Calculated properties

## titanium dioxide (TiO2) (P3121)
DFT (PBE) results
ρ: 2.194 g/cm^3
avg. NN distance r_NN: 1.822 Å
cell length a: 5.755 Å
unit-cell parameter c: 6.323 Å
shortest interatomic distance involving Ti: 1.822 Å
lab value: TiO2 (α): density 4.14 g/cm³

## rock-salt potassium chloride (Fm-3m), pressure: 3 GPa
DFT (PBE) results
volume per atom: 28.4 Å^3/atom
lab value: KCl (Fm-3m) at ambient pressure: volume 30.94 Å³/atom (diffraction)

## CoNiAl2 (P4/mmm)
r2SCAN+rVV10 results
density of states within about 0.2 eV of the Fermi energy: 0.534 states/eV per atom
average v_F: 3.946 10⁵ m/s

## PZT 50/50 (Pb2ZrTiO6) (Amm2)
r2SCAN meta-GGA results
remark: doubtful: it includes the strain energy of another functional's geometry
formation energy per atom: -2.67 eV/atom

## BiSbSe2Te (R3m), (0001) in-plane biaxial strain of +0.75%
PBE+D3(BJ) results
cell length a: 4.203 Å
unit-cell parameter c: 28.50 Å
ρ: 7.041 g/cm^3
avg. NN distance r_NN: 2.914 Å
shortest Sb nearest-neighbour distance: 2.831 Å
maximum first-shell Sb–neighbour separation r_max: 3.145 Å
lab value: unstrained BiSbSe2Te (R3m): a = 4.16, c = 29.41 Å (powder XRD of crushed crystals)

## Mg2Cu3O5 (R3m)
MACE-MPA-0 (machine-learned potential) results
C44: 14.61 GPa
ν_VRH: 0.412
v_L (polycrystal): 5.784 km s⁻¹
polycrystalline transverse sound velocity: 2.232 km s⁻¹
Debye temperature from elastic constants: 329.8 K

## SiGe (Cm), +1.6% biaxial strain in the (010) plane
DFT (PBE) results
frequency of the lowest Γ-point optical mode (negative values denote imaginary frequencies): 90.02 cm⁻¹

## AlBN2 (P3m1), (0001) in-plane biaxial strain of -1.5%
GW (G0W0@PBEsol) results
computed lowest direct band-gap energy E_dir: 6.362 eV